| Compound | Space group | System | Functional | Calculated Eg (direct) [eV] | observed |
|---|---|---|---|---|---|
| Mg3CdO4 | Pm-3m | - | GW (G0W0 from PBE) | 4.616 | - |
| Sn3PO4F3 | R3 | - | HSE06@PBE | 4.989 | band gap 4.31 eV (powder, 295 K, diffuse reflectance) |
| ordered In0.5Al0.5N | P3m1, no. 156 | under uniaxial strain of -4.5% in the [0001] direction, other dimensions fixed | GLLB-SC | 2.497 | In0.5Al0.5N (alloy, wurtzite, P63mc): optical gap 2.56 eV (film, sputtered on sapphire, degenerate n-type 10^20-10^21 cm-3, Burstein-Moss shifted) |
| LaYO3 | P3m1 | - | HSE06 hybrid DFT | 5.890 | - |
| HfO6PbSrTi | F-43m, no. 216 | - | r2SCAN meta-GGA | 3.038 | - |
| CdS3Se3Zn5 | Cm, no. 8 | - | HSE06@PBE | 2.508 | - |
| GeO6Si2 | C222, no. 21 | biaxially strained by +3% in the (001) plane | PBE+D3(BJ) | 4.489 | - |
| gamma-TeO2 | P212121 | - | HSE06@PBE | 4.370 | TeO2 (alpha-TeO2 (paratellurite), P41212): smallest direct gap 3.79 eV (powder, diffuse reflectance spectroscopy) |
| zinc-blende GaN | F-43m | - | LAK | 2.329 | band gap 3.28 eV (zinc blende, direct) |
| Mg2SnS3 | Immm | - | r2SCAN meta-GGA | 1.343 | - |
| AgNa3O2 | R-3m, no. 166 | - | HSE06+D3(BJ) | 2.898 | - |
| ZrI4 | C2/c | -2.25% biaxial strain in the (001) plane, other dimensions held | DFT (PBEsol) | 1.518 | - |
| tantalum dioxychloride | P42/mmc, no. 131 | at p = 4.5 GPa | DFT (PBE) | 0.747 | - |
| CdSSnTe | P3m1, no. 156 | - | LDA (VWN) | 0.756 | - |
| ordered PbZr0.5Ti0.5O3 | Pmm2, no. 25 | space group Pmm2 prior to optimization | DFT (PBE) | 2.382 | - |
| ordered W0.5Mo0.5O3 | P21, no. 4 | - | HSE06@PBE | 3.034 | - |